First-principles data

| Crystal | Symmetry | Case | observed | Functional | Mean atomic volume [Å³ per atom] |
|---|---|---|---|---|---|
| NaLaTi2O6 | P4/mmm, tetragonal | - | - | DFT (PBE) | 11.9 |
| Sc2AlN3 | I4/mmm, tetragonal | - | - | DFT (PBEsol) | 10.4 |
| K5AgSe3 | P-62m | -0.75% biaxial strain in the (0001) plane | - | PBE+D3(BJ) | 34.5 |
| NbV2WSi8 | Pmmm, orthorhombic | at 2 GPa | - | DFT (PBE) | 13.4 |
| ordered Mg0.5Zn0.5O | P3m1, trigonal | - | - | PBE+U | 11.9 |
| Na3BiO4 | Cmmm, orthorhombic | -2.4% biaxial strain in the (001) plane | unstrained Na3BiO4 (P2/c): volume = 13.08 Å³/atom (diffraction) | PET-OMat-S (machine-learned potential) | 13.0 |
| Zn2Hg6SeSTe6 | R3m, rhombohedral | - | - | PET-OMat-S (machine-learned potential) | 32.9 |
| KCuH3 | I4/mcm, tetragonal | -1.2% uniaxial strain along [110] | - | r2SCAN meta-GGA | 12.0 |